Calculated properties

MgTiO3 (C2/m) by DFT-PBE => volume per atom 11 Å³ per atom; vs measured: MgTiO3 (R-3): volume = 10.25 Å³/atom (diffraction)
In5P4As (I-4m2), (100) surface, 8.5 Å film by DFT-PBE => electron affinity 4.0 eV
LaNaOSe (R3m, No. 160), (11-20)-oriented surface, slab thickness = 6.0 Å by DFT (r2SCAN) => electron affinity 2.2 eV
alpha-SnO, two-dimensional crystal, 1L nanosheet by DFT (r2SCAN) (remark: doubtful: it includes the strain energy of another functional's geometry) => heat of formation -1.3 eV per atom
InTe (P-6m2), sheet, 1 layer by PBE+D3(BJ) => average nearest-neighbor distance 2.824 Å, geometric thickness (center to center of the outermost atoms) 5.600 Å, lattice parameter along the a axis 4.313 Å
Cd2ZnTe3 (P3m1), (11-20) surface, 4.6 Å film by DFT-PBE => average nearest-neighbor distance 2.697 Å, slab thickness between the outermost nuclei 2.949 Å, separation of the closest pair of atoms 2.597 Å
HfSeTe (P3m1, No. 156) by r2SCAN+rVV10 (remark: doubtful: it includes the strain energy of another functional's geometry) => heat of formation -1.2 eV per atom
HfPdAl (F-43m), (110) surface, 4.3 Å film by DFT-PBEsol => work function 4.0 eV
Y2InSc2N5 (Immm, No. 71) by revTPSS => calculated E_gap 0.5 eV
NiKRbF6 (F-43m, No. 216) by SevenNet-l3i5 (machine-learned potential) => volume per atom 17 Å³ per atom
ordered In0.5Al0.5N (P3m1, No. 156), (11-20)-oriented surface, slab thickness = 8.3 Å by HSE06@PBE => calculated E_gap 2.1 eV; vs measured: In0.5Al0.5N (alloy, wurtzite, P63mc): optical gap = 2.56 eV (film, sputtered on sapphire, degenerate n-type 10^20-10^21 cm-3, Burstein-Moss shifted)
NbTa2N3 (R32, No. 155) by r2SCAN+D3(BJ)-ATM+SOC => volume per atom 11 Å³ per atom
Al6Co, (100) thin film, t_film ≈ 9 Å, surface ∥ parent {310}_cubic, outermost Al → Cu by r2SCAN+rVV10 => density of electronic states g(E) within roughly 0.2 eV on either side of the Fermi level 0.326 states/eV per atom
Ga3PAs2 (P63mc, No. 186), In_Ga (next to 4 As), substituted fraction x = 1/18 by HSE06@PBE => calculated largest spacing between adjacent energy levels near the Fermi level 1.446 eV, calculated gap between the highest occupied and lowest unoccupied levels 1.446 eV
Sc5AlN6 (P2/m) by PET-OMat-S+D3(BJ) (machine-learned potential) => heat of formation -2.0 eV per atom
V4Ta, (110) thin film, ~8 Å thick ({321} of the parent cubic lattice) by DFT-PBE => lattice parameter along the a axis 2.699 Å, lattice parameter b 6.684 Å, geometric thickness (center to center of the outermost atoms) 6.836 Å
VO2, (100) thin film, approximately 9 Å thick, with Se on the outermost O sites by AM05 => work function 5.1 eV
BiPdHf (I4mm, No. 107), (110)-oriented surface, slab thickness = 9.6 Å by DFT-PBE => work function 3.9 eV
rock-salt TiN (Fm-3m), neutral Ti vacancy, 32-atom cell, N-rich by DFT-PBE => E_form -0.1 eV
ordered W0.25Mo0.75Te2 (P-6m2, No. 187), V_Te^{×} (site 1 of 4), supercell size: 36 atoms, reference: pure elements by rVV10 => E_form 1.9 eV
Ge2MoCrTe6 (R3, No. 146), two-dimensional crystal, 1L nanosheet by PBE+D3(BJ) => magnetic moment 0.6 Bohr magnetons per atom
ZrTiPTe2 (R3m, No. 160) by PBE+D3(BJ) => density of electronic states g(E) within roughly 0.2 eV on either side of the Fermi level 0.445 states/eV per atom
Pt2Si3C3Sn2 (P3m1, No. 156), N_C (next to 1 Si), substituted fraction x = 1/12 by DFT (r2SCAN) => ΔE_sub -2.7 eV
SnSb (P4/mmm, No. 123), (100)-oriented surface, slab thickness = 12.4 Å by PW91 => density of electronic states g(E) within roughly 0.2 eV on either side of the Fermi level 0.659 states/eV per atom
rock-salt MnO (Fm-3m, No. 225), (110)-oriented surface, slab thickness = 9.4 Å by PET-OMat-S (machine-learned potential) (remark: not the ground state) => surface energy γ 1.4 J m⁻²
Cd6S5Se (P3m1, No. 156), Ag_Cd (site 3 of 6), 16.7% Ag substitution by DFT (LDA) (remark: doubtful) => cell spin magnetic moment 0.142 Bohr magnetons, largest atomic spin magnetic moment 0.051 Bohr magnetons
ordered PbS0.5Se0.5 (P4/mmm, No. 123) by MACE-MPA-0 (machine-learned potential) => heat of formation -0.6 eV per atom
MoS2, S_Mo^{×} in a sheet, 36-atom simulation cell by DFT-PBE => geometric thickness (center to center of the outermost atoms) 3.149 Å, average displacement of first-nearest-neighbor atoms away from the defect site 0.067 Å, maximum host-atom displacement 0.102 Å
PbInTe2 (R-3m, No. 166), Sn_In, substituted fraction x = 1/7 by DFT-PBE => lattice parameter along the a axis 4.525 Å, c lattice constant 22.59 Å, avg. dopant–NN distance (6 neighbors) 3.190 Å, relative change in mean atomic volume 0.491 %
1T-VTe2 by PBE+D3(BJ) => density of electronic states g(E) within roughly 0.2 eV on either side of the Fermi level 0.667 states/eV per atom, avg. Fermi velocity v_F 3.223 10⁵ m/s, spin polarization P close to the Fermi level 3.28 %, largest atomic spin magnetic moment 0.732 Bohr magnetons
ordered Zr0.5Ti0.5O2 (C2/m, No. 12), (100)-oriented surface, slab thickness = 12.2 Å by MACE-MPA-0 (machine-learned potential) => surface energy γ 0.8 J m⁻²
CuSe2 (Pnnm) by DFT-PBEsol => density of electronic states g(E) within roughly 0.2 eV on either side of the Fermi level 0.496 states/eV per atom